DFT results

Formula	Space group	Functional	Computed band gap E$_g$ [eV]	lab value
potassium rhodium sulfide KRhS$_2$	#166	r²SCAN+rVV10	1.29	-
barium scandium gold silicide Ba$_2$ScAuSi$_2$	#115	r²SCAN+rVV10	0.00	-
CdSb2O6	P-31m	HSE06	3.53	band gap 3.48 eV (powder, diffuse reflectance)
La2O2Te	I4/mmm	r2SCAN	2.46	-